MACE-MPA-0 (machine-learned potential) predicts that ScGa5Al2O12 in R3 has an elastic constant C44 of 81.84 GPa, a ν_VRH of 0.301, a longitudinal wave speed c_L in a polycrystal of 7.765 km s⁻¹, an isotropic aggregate V_S of 4.140 km s⁻¹ and a θ_D^el of 641.5 K.

r2SCAN gives GeScBiTe4 in I-4m2 (+2% axial strain in the [001] direction) a lattice constant a of 6.068 Å, a c-axis lattice parameter of 12.30 Å, a crystal density of 6.134 g/cm³, a mean nearest-neighbour (NN) spacing of 2.968 Å, a min. Sc–1NN distance of 2.927 Å and a longest Sc bond length in the first coordination shell of 3.036 Å.

Measurements on unstrained Fe3O4 (magnetite, Fd-3m) find a saturation moment per atom of 0.586 μB (0 K). PBE gives inverse spinel ferrosoferric oxide ((001) in-plane biaxial strain of -0.8%) a net magnetic moment μ of 0.57 μ_B/atom.

PBE gives SnSi2 in Cm a calculated minimum direct energy gap of 0.499 eV.

revPBE+D3(BJ) gives SrMgOTe in Cmcm a harmonic average of the effective mass of holes over crystal directions of 0.531 m0.

Experimentally, MnO2 (P42/mnm) has an ordered moment of 2.34 μB (rutile, for Mn, neutron scattering). PBEsol predicts that beta-manganese(IV) oxide in P42/mnm (remark: not the ground state) has a maximum local spin moment of 2.664 μ_B.

HSE06@PBE gives Cd2SSe in P3m1 ((0001) in-plane biaxial strain of -1.5%) a calculated minimum direct energy gap of 1.589 eV.

PBE gives Sn3CdMgSe5 in Cm a crystal density of 5.697 g/cm³, a mean nearest-neighbour (NN) spacing of 2.861 Å, a lattice constant a of 13.84 Å, a length of lattice vector b of 4.169 Å, a c-axis lattice parameter of 10.23 Å and a β (conventional cell) of 118.7 deg.

PBEsol gives Y2ScAlN4 in R3m a calculated VBM–CBM gap of 0.15 eV.

PET-OMAD-S (machine-learned potential) gives Sc4AlN5 in R-3m a VRH shear modulus G of 154.5 GPa, an isotropic Young's modulus in the Voigt–Reuss–Hill (VRH) scheme of 371.8 GPa, an elastic constant C11 of 428.3 GPa, an elastic constant C12 of 104.4 GPa, an elastic constant C13 of 93.80 GPa and an elastic constant C33 of 436.9 GPa.

PET-OMAD-S (machine-learned potential) predicts that CuPt-ordered InGaP2 in R3m (-1% biaxial strain in the (0001) plane) has an atomic volume of 22.4 Å³ per atom.

GFN1-xTB (tight binding) gives Si5CGe4 in Imm2 (+0.5% biaxial strain in the (001) plane) an E(ε) − E(0) of 0.420 meV atom⁻¹ and a mean biaxial stress (tension positive) of 0.661 GPa.